We ran PBE on MnFe3 (P4/mmm) and found that its magnetic moment per atom is 1.9 μ_B/atom. When CdCuO2 (R3m) (+0.5% uniaxial strain along [0001]) is calculated with optB86b-vdW, the magnetic moment per atom is 0.0 μ_B/atom. We ran optB86b-vdW on CoCu2 (Fm-3m) and found that its magnetic moment per atom is 0.5 μ_B/atom. When TiCu (P4/mmm) is calculated with PBE, the magnetic moment per atom is 0.5 μ_B/atom. We ran PBE+U on GdNi4P2 (P4_2/mnm) and found that its magnetic moment per atom is 1.0 μ_B/atom. When VSn2S2Se4 (Cm) ((001)-plane biaxial strain: +1.5%) is calculated with PBE+D3(BJ), the magnetic moment per atom is 0.1 μ_B/atom. We ran PBEsol on Ti2ScAlO6 (P4/mmm) and found that its magnetic moment per atom is 0.2 μ_B/atom. When CoPtNi2 (P4mm) is calculated with PBEsol, the magnetic moment per atom is 0.9 μ_B/atom. When MnZnS2 (Cm) ((001)-plane biaxial strain: -0.75%) is calculated with PBEsol, the magnetic moment per atom is 0.0 μ_B/atom. When rutile-type VF2 ((001)-plane biaxial strain: +1%) is calculated with WC+U, the magnetic moment per atom is 1.0 μ_B/atom. We ran PBEsol on TiNbO4 (I-4m2) and found that its magnetic moment per atom is 0.1 μ_B/atom. We ran LDA on Fe2Pt3Pd3 (P4mm) and found that its magnetic moment per atom is 1.1 μ_B/atom. When RuCo3 (Cmmm) is calculated with PBE, the magnetic moment per atom is 1.2 μ_B/atom. We ran r2SCAN on CsCl-type GdAu (external pressure of 4 GPa) and found that its magnetic moment per atom is 3.6 μ_B/atom. When CaCd9Co2 (P6/mmm) is calculated with rSCAN (remark: doubtful: the run may have ended in a false, metastable or unconverged electronic or spin state), the magnetic moment per atom is 0.0 μ_B/atom. When L12 Ni3Fe (Pm-3m) is calculated with PBE, the magnetic moment per atom is 1.2 μ_B/atom. In experiments on Ni3Fe (Pm-3m), the saturation moment per atom is 1.2 μB (Cu3Au type, 0 K, ordered state). When GaVS2Se2 (P-6m2) is calculated with r2SCAN+rVV10, the magnetic moment per atom is 0.3 μ_B/atom. We ran PBEsol on FePd (Pm-3m) (remark: not the ground state) and found that its magnetic moment per atom is 1.7 μ_B/atom. Experimentally, FePd (alloy, Fm-3m) has a saturation moment per atom of 1.685 μB (magnetic induction). When Na2NiTiO4 (P2/m) ((100)-plane biaxial strain: +1.5%) is calculated with PBE, the magnetic moment per atom is 0.2 μ_B/atom. When CoRu (P4/mmm) is calculated with r2SCAN (remark: doubtful), the magnetic moment per atom is 0.9 μ_B/atom. When K3CaNi2F9 (P4/mmm) is calculated with r2SCAN, the magnetic moment per atom is 0.0 μ_B/atom. We ran PBEsol on Fe (I4/mmm) ((110)-plane biaxial strain: -3.6%) and found that its magnetic moment per atom is 0.0 μ_B/atom. Measurements on Fe (bct, I4/mmm) find a saturation moment per atom of 2.2 μB (40 K, 0.8 nm film on MgO(001), Au capped, polarised neutron reflection). We ran PBE+U on Ca4NiFe8O17 (P1) and found that its magnetic moment per atom is 0.4 μ_B/atom. We ran revPBE on antiperovskite Fe3GaN (Pm-3m) (spins ferromagnetic) and found that its magnetic moment per atom is 1.1 μ_B/atom. We ran PBE+D3 on MgCdCu2O4 (Pm) (Pm ordering, 62% unlike pairs) and found that its magnetic moment per atom is 0.2 μ_B/atom. We ran HSE06 on a freestanding sheet of V2Se3Te and found that its magnetic moment per atom is 0.3 μ_B/atom. When K2Fe2O3F2 (C2/m) is calculated with PBE+U, the magnetic moment per atom is 0.0 μ_B/atom. We ran PBE on Li4VH4 (I4/m) (remark: not the ground state) and found that its magnetic moment per atom is 0.3 μ_B/atom. When Mg4MnO5 (R-3m) is calculated with MS2, the magnetic moment per atom is 0.5 μ_B/atom. When Na2Mn3VO8 (R-3m) (at 8 GPa) is calculated with TPSS, the magnetic moment per atom is 0.7 μ_B/atom. When Fe5CoPtNi (P4/mmm) (-1.6% axial strain in the [010] direction) is calculated with PBE, the magnetic moment per atom is 1.9 μ_B/atom. We ran PBEsol on CoAl2 (P-3m1) (external pressure of 4 GPa) and found that its magnetic moment per atom is 0.1 μ_B/atom.